Calculated properties

In the lab, CaI2 (P-3m1) shows a = 4.48, c = 6.96 Å (diffraction). At the AM05 level, CaI2 in P-3m1, no. 164 (remark: it relaxed far from the starting structure) shows a lattice constant a of 4.496 Å and a lattice constant c of 10.939 Å.
At the vdW-DF-cx level, hexagonal Ti5Si3 shows a net magnetic moment of 0.0 μB per atom.
According to rev-vdW-DF2, cubic RbBH4 in F-43m, no. 216 has a volume of 14 Å³ per atom.
At the r²SCAN+D4 level, Ce3Pd3Bi4 in I-43d shows a spin moment of Ce of 0.89 μB.
According to r²SCAN+rVV10, CuCd(SeO3)2 in P2_1/c, no. 14 has a theoretical least direct gap of 1.73 eV.
Measurements on BaMgF4 (Cmc21) find a static permittivity of 10 (film). According to HSE06, BaMgF4 in Cmc2_1, no. 36 has a static dielectric constant of 12.
According to revPBE+D3, Bi2ZnB2O7 in Pba2, no. 32 has an elastic constant C33 of 172 GPa, an elastic constant C44 of 55.9 GPa and an elastic constant C66 of 44.6 GPa.
At the HSEsol level, SrO2 in I4/mmm shows a theoretical band gap of 4.3 eV.
According to rVV10, α-AgGaO2 has an isotropic shear modulus of 45.3 GPa, an isotropic Young's modulus of 122 GPa, an isotropic Poisson's ratio of 0.352, an elastic constant C11 of 221 GPa, an elastic constant C12 of 81.2 GPa and an elastic constant C13 of 69.4 GPa.
As measured, PtHg2 (P4/mmm) has a = 4.687, c = 2.913 Å (diffraction). According to r²SCAN0, PtHg2 in P4/mmm, no. 123 has a lattice constant a of 4.724 Å and a lattice constant c of 2.948 Å.
In experiments on Li2CO3 (C2/c), the formation enthalpy is -1215.9 kJ/mol (298 K). According to revPBE+D3, zabuyelite (Li2CO3) in C2/c, no. 15 has a formation energy of -1.9 eV per atom.
In experiments on YbS (Fm-3m), the bulk modulus is 72 GPa. At the vdW-DF2 level, rock-salt YbS in Fm-3m shows a bulk modulus of 54 GPa.